We ran B3LYP on Cd6S2SeTe3 in P3m1 and found that its theoretical largest eigenvalue gap in the neighborhood of the Fermi level is 1.194 eV and its theoretical energy separation between the highest filled and lowest empty states is 1.194 eV. We ran HSE on substitutional As on the Te site (As(Te)) (site 3 of 8) in ordered Mg0.125Cd0.875Te in No. 8 (1 in every 24 substituted) and found that its theoretical largest eigenvalue gap in the neighborhood of the Fermi level is 1.506 eV and its theoretical energy separation between the highest filled and lowest empty states is 0.000 eV. When Zr substituting for Cu in BaCu2O2 in I41/amd (1 in 12) is calculated with N12-SX (remark: doubtful: a hybrid seldom loses a moment, so this one has probably kept a false state from its start), the theoretical largest eigenvalue gap in the neighborhood of the Fermi level is 1.272 eV, the theoretical energy separation between the highest filled and lowest empty states is 0.000 eV, the total spin moment per cell is 0.000 Bohr magnetons and the largest atomic spin magnetic moment is 0.118 Bohr magnetons. When InAl7N8 in Pm is calculated with HSE, the theoretical largest eigenvalue gap in the neighborhood of the Fermi level is 3.955 eV and the theoretical energy separation between the highest filled and lowest empty states is 3.955 eV. When Se substituting for S (next to 3 Ba, 2 Ca and 1 Sr) in Ba2SrCaS4 in P2/m (12.5% Se) is calculated with r²SCAN, the theoretical largest eigenvalue gap in the neighborhood of the Fermi level is 2.515 eV and the theoretical energy separation between the highest filled and lowest empty states is 2.515 eV. We ran HSE on AgInTe2 in No. 122 and found that its theoretical largest eigenvalue gap in the neighborhood of the Fermi level is 0.959 eV and its theoretical energy separation between the highest filled and lowest empty states is 0.959 eV. In the lab, it shows a band gap of 1.0 eV (bulk). When Nb substituting for Zn in ilmenite-type ZnSnO3 in R-3 (1 in 8) is calculated with BEEF-vdW, the theoretical largest eigenvalue gap in the neighborhood of the Fermi level is 1.146 eV and the theoretical energy separation between the highest filled and lowest empty states is 0.000 eV. Experiment gives undoped ZnSnO3 (R-3) a band gap of 3.7 eV (powder, optical absorption). We ran DD-PBE0 on Fe substituting for W (4-fold site) in La2W3O12 in C2/c (1 in 6) and found that its theoretical largest eigenvalue gap in the neighborhood of the Fermi level is 4.247 eV, its theoretical energy separation between the highest filled and lowest empty states is 4.247 eV, its total spin moment per cell is 2 Bohr magnetons and its largest atomic spin magnetic moment is 1.432 Bohr magnetons. When substitutional S on the O site (S(O)) (2-fold site) in weberite-type Ca2Sb2O7 (1 in every 28 substituted) is calculated with SCAN+rVV10, the theoretical largest eigenvalue gap in the neighborhood of the Fermi level is 2.326 eV and the theoretical energy separation between the highest filled and lowest empty states is 2.326 eV. In experiments on undoped Ca2Sb2O7 (Imma), the band gap is 4.02 eV. We ran DD-r²SCANH on substitutional Mn on the Ga site (Mn(Ga)) (next to 3 N and 1 P) in Ga3N2P in No. 146 (1 in every 24 substituted) and found that its theoretical largest eigenvalue gap in the neighborhood of the Fermi level is 0.802 eV, its theoretical energy separation between the highest filled and lowest empty states is 0.802 eV, its total spin moment per cell is 4 Bohr magnetons and its largest atomic spin magnetic moment is 3.921 Bohr magnetons. When substitutional S on the Se site (S(Se)) in BeZnSe2 in No. 115 (1 in every 16 substituted) is calculated with HSE, the theoretical largest eigenvalue gap in the neighborhood of the Fermi level is 3.531 eV and the theoretical energy separation between the highest filled and lowest empty states is 3.531 eV. When Fe2P2O7 in No. 14 is calculated with r²SCAN, the theoretical largest eigenvalue gap in the neighborhood of the Fermi level is 1.291 eV and the theoretical energy separation between the highest filled and lowest empty states is 1.063 eV. When ordered In0.25Al0.75P0.625As0.375 in No. 156 is calculated with SCAN, the theoretical largest eigenvalue gap in the neighborhood of the Fermi level is 1.084 eV and the theoretical energy separation between the highest filled and lowest empty states is 1.084 eV. When substitutional Cl on the S site (Cl(S)) in ordered Mg0.5Cd0.5S0.25Te0.75 in No. 6 (1 in every 4 substituted) is calculated with HSE (remark: doubtful: the k-mesh, or the interpolation on it, may be too coarse), the theoretical largest eigenvalue gap in the neighborhood of the Fermi level is 1.737 eV. When Hf substituting for Ni in BaNiO3 in P63mc (1 in 6) is calculated with M06-SX, the theoretical largest eigenvalue gap in the neighborhood of the Fermi level is 3.636 eV and the theoretical energy separation between the highest filled and lowest empty states is 3.636 eV. When substitutional Pt on the Si site (Pt(Si)) in stannite-type Cu2ZnSiTe4 (1 in every 4 substituted) is calculated with HSE, the theoretical largest eigenvalue gap in the neighborhood of the Fermi level is 0.257 eV and the theoretical energy separation between the highest filled and lowest empty states is 0.000 eV. In experiments on undoped Cu2ZnSiTe4 (stannite, I-42m), the band gap is 1.47 eV (300 K, direct). We ran HISS on MgPb2SnS4 in No. 2 and found that its theoretical largest eigenvalue gap in the neighborhood of the Fermi level is 1.021 eV and its theoretical energy separation between the highest filled and lowest empty states is 1.021 eV. We ran GW (G0W0 from r²SCAN) on ordered Na0.75Li0.25I in No. 65 and found that its theoretical largest eigenvalue gap in the neighborhood of the Fermi level is 5.944 eV and its theoretical energy separation between the highest filled and lowest empty states is 5.944 eV. We ran WC on substitutional Ta on the Nb site (Ta(Nb)) (3-fold site) in hexagonal perovskite Ba5Nb4O15 (1 in every 4 substituted) and found that its theoretical largest eigenvalue gap in the neighborhood of the Fermi level is 2.713 eV and its theoretical energy separation between the highest filled and lowest empty states is 2.713 eV. Experimentally, undoped Ba5Nb4O15 (P-3m1) has a band gap of 3.59 eV (powder, UV-vis diffuse reflectance). We ran r²SCAN+D3(BJ)-ATM on substitutional Sn on the Sb site (Sn(Sb)) in ScZn2SbO6 in No. 146 (1 in every 4 substituted) and found that its theoretical largest eigenvalue gap in the neighborhood of the Fermi level is 3.361 eV and its theoretical energy separation between the highest filled and lowest empty states is 0.000 eV. When substitutional vanadium on the Ta site in TaCoSi in No. 216 (1 in every 8 substituted) is calculated with DD-r²SCANH, the theoretical largest eigenvalue gap in the neighborhood of the Fermi level is 1.552 eV and the theoretical energy separation between the highest filled and lowest empty states is 1.552 eV. When WO3 in P212121 is calculated with HSE, the theoretical largest eigenvalue gap in the neighborhood of the Fermi level is 3.019 eV and the theoretical energy separation between the highest filled and lowest empty states is 3.019 eV. As measured, WO3 (P21/c) has a band gap of 2.7 eV (n-type). We ran M05-2X on substitutional P on the O site (P(O)) in Rb3WO3F3 in No. 146 (1 in every 9 substituted) (remark: doubtful) and found that its theoretical largest eigenvalue gap in the neighborhood of the Fermi level is 3.862 eV. When RbAuZnS2 in C2/m is calculated with GW (G0W0 from r²SCAN), the theoretical largest eigenvalue gap in the neighborhood of the Fermi level is 3.008 eV and the theoretical energy separation between the highest filled and lowest empty states is 3.008 eV. When InAl6N7 in No. 44 is calculated with HSE, the theoretical largest eigenvalue gap in the neighborhood of the Fermi level is 3.636 eV and the theoretical energy separation between the highest filled and lowest empty states is 3.636 eV. When Au substituting for Cd in zinc-blende CdSe in F-43m (1 in 16) is calculated with HSE, the theoretical largest eigenvalue gap in the neighborhood of the Fermi level is 1.135 eV and the theoretical energy separation between the highest filled and lowest empty states is 0.000 eV. Experiment gives undoped CdSe (sphalerite, F-43m) a band gap of 1.7 eV (300 K, direct). We ran GGA-PBEsol on FrK2F3 in No. 164 and found that its theoretical largest eigenvalue gap in the neighborhood of the Fermi level is 5.249 eV and its theoretical energy separation between the highest filled and lowest empty states is 5.249 eV. We ran r²SCAN on ScIn4AlN6 in No. 156 and found that its theoretical largest eigenvalue gap in the neighborhood of the Fermi level is 0.892 eV and its theoretical energy separation between the highest filled and lowest empty states is 0.892 eV. When In5GaAl3As9 in P1 (close pair) is calculated with r²SCAN0, the theoretical largest eigenvalue gap in the neighborhood of the Fermi level is 2.029 eV and the theoretical energy separation between the highest filled and lowest empty states is 2.029 eV. We ran HSE on substitutional Zn on the In site (Zn(In)) (site 1 of 2) in ordered In0.75Al0.25As in No. 115 (1 in every 12 substituted) and found that its theoretical largest eigenvalue gap in the neighborhood of the Fermi level is 0.907 eV and its theoretical energy separation between the highest filled and lowest empty states is 0.000 eV. We ran DD-r²SCANH on Li2H6PtO6 in No. 147 and found that its theoretical largest eigenvalue gap in the neighborhood of the Fermi level is 5.659 eV and its theoretical energy separation between the highest filled and lowest empty states is 5.659 eV. We ran HISS on Ca2ZrSnN4 in No. 10 and found that its theoretical largest eigenvalue gap in the neighborhood of the Fermi level is 2.762 eV and its theoretical energy separation between the highest filled and lowest empty states is 2.762 eV.